Compound; Space group; Theory; Volume [A^3/atom]; experiment
RbK₂Ag₃C₆; No. 12; DFT-r2SCAN; 25; -
WMo₂Ge₆; No. 69; DFT-r2SCAN; 15; -
ZnCd₃As₄O₁₄; No. 1; MACE-MPA-0 (machine-learned potential); 14; -
RbBr; No. 160; DFT-PBEsol; 40; RbBr (Fm-3m): volume = 40.65 Å³/atom (diffraction)
CsBrF; No. 139; SevenNet-l3i5 (machine-learned potential); 33; -
Pd2AuCu3; P4/mmm; DFT-PBEsol; 13; -
Zr₃Pt₂AuAl₃; No. 189; SOGGA; 18; -
PtZn₃; No. 59; DFT-r2SCAN; 14; -
Mg₂Zn₂S₃Se; No. 38; WC; 22; -
YNb₂Ge₂; No. 69; DFT-r2SCAN; 20; -
IrRh₂NiAl₄; No. 38; DFT-PBEsol; 13; -
Tl₂PdHgCl₆; No. 12; DFT-PBEsol; 28; -